BaHgO2 (R-3m) by r2SCAN+rVV10 -> density 6.57 g/cm3, energy above the convex hull of competing phases -127 meV/atom, atomization energy per atom 3.96 eV/atom
iron vanadium oxide FeVO$_3$ (P6$_3$/mmc) by r2SCAN+rVV10 -> cell volume per atom 10 A^3/atom
beryllium orthosilicate (R$\bar{3}$) by r2SCAN0 -> magnetization M 0.0 Bohr magnetons per atom
TlAuF4 (Immm) by r2SCAN meta-GGA -> cell volume per atom 17 A^3/atom
LaYIr4P4 (P4mm) by r2SCAN meta-GGA -> bulk modulus B 193 GPa
MnCo4Al3 (Im-3m) by r2SCAN+rVV10 -> cell volume per atom 11 A^3/atom
Ta-Co-Ir compound Ta$_2$Co$_3$Ir (P$\bar{3}$m1) by GGA-PBE -> formation enthalpy -0.3 eV/atom
ZnMoTeO$_6$ (P2$_1$2$_1$2) by r2SCAN meta-GGA -> cell volume per atom 13 A^3/atom; vs experiment: volume 13.16 Å³/atom (293 K, diffraction)